Computed values

1. GaAlN2 (No. 160): PBE0@PBE calculated band gap 4.7 eV
2. ZrMoTeO8 (No. 156): HSE06@PBE calculated band gap 5.1 eV
3. Li2TaNbO6 (No. 38), (010)-oriented surface, slab thickness = 13.1 Å: HSE06@PBE calculated band gap 5.4 eV
4. SnGe4STe4 (No. 160), (11-20)-oriented surface, slab thickness = 8.4 Å: HSE06 calculated band gap 1.1 eV
5. zinc blende tin carbide: optB88-vdW calculated band gap 1.4 eV
6. Cd3S2Se (No. 44): HSE06 calculated band gap 1.9 eV
7. ScAuGe (No. 186), (10-10)-oriented surface, slab thickness = 14.9 Å: PBEsol calculated band gap 0.0 eV
8. rhombohedral barium titanate: PBE calculated band gap 2.6 eV; vs measured: BaTiO3 (tetragonal, P4mm): band gap = 3.3 eV
9. zirconium germanate (No. 119), (100)-oriented surface, slab thickness = 5.8 Å: HSEsol calculated band gap 4.1 eV
10. α-SnO (P4/nmm), sheet, 3 layers: revPBE+D3(BJ) calculated band gap 0.5 eV; vs measured: SnO (P4/nmm): optical gap = 4.2 eV (nanostructure, 1 layer, electron energy-loss onset)
11. PtNiSi2 (No. 26), (010)-oriented surface, slab thickness = 5.8 Å: r2SCAN+rVV10 calculated band gap 0.0 eV
12. In3GaTe4 (Cmcm): PBE calculated band gap 0.0 eV
13. PbZnSe2 (No. 160), nanosheet, 1-layer: HSE03 calculated band gap 2.0 eV
14. KLaZr2O6 (I-42m): HSE06 calculated band gap 5.3 eV
15. InGaSbAs (No. 156), (11-20)-oriented surface, slab thickness = 8.7 Å: PBE calculated band gap 1.0 eV
16. chalcopyrite CdGeAs2 (I-42d), (110) surface, 8.4 Å film: PBEsol calculated band gap 0.6 eV; vs measured: bulk CdGeAs2 (chalcopyrite, I-42d): band gap = 0.55 eV
17. silicon: PBEsol calculated band gap 0.5 eV; vs measured: band gap = 1.1 eV (diamond structure, 0 K)
18. ZrGe2SiO8 (Cmmm), (010) surface, 9.6 Å film: HSE06@PBE calculated band gap 3.8 eV
19. wurtzite zinc sulfide (No. 186), (10-10)-oriented surface, slab thickness = 13.1 Å: LDA calculated band gap 2.1 eV; vs measured: bulk ZnS (2H, P63mc): band gap = 3.91 eV (2 K, gap at Gamma)
20. hexagonal InGaO3 (P63/mmc), (10-10) surface, 5.7 Å film: HSE06@PBE calculated band gap 3.1 eV; vs measured: bulk InGaO3 (β-Ga2O3 type, C2/m): band gap = 3.3 eV (approximate)
21. Ge2SiN4 (No. 6): HSE06@PBE calculated band gap 4.2 eV
22. Hf3S4Se2 (C2/m), sheet, 1 layer: HSE06@PBE calculated band gap 1.7 eV
23. magnesium antimonate (No. 12): MS2 calculated band gap 1.8 eV; vs measured: MgSb2O6 (P42/mnm): optical gap = 4.3 eV (powder, optical)
24. wurtzite magnesium telluride: PBEsol calculated band gap 2.3 eV; vs measured: band gap = 3.49 eV (β, wurtzite, direct)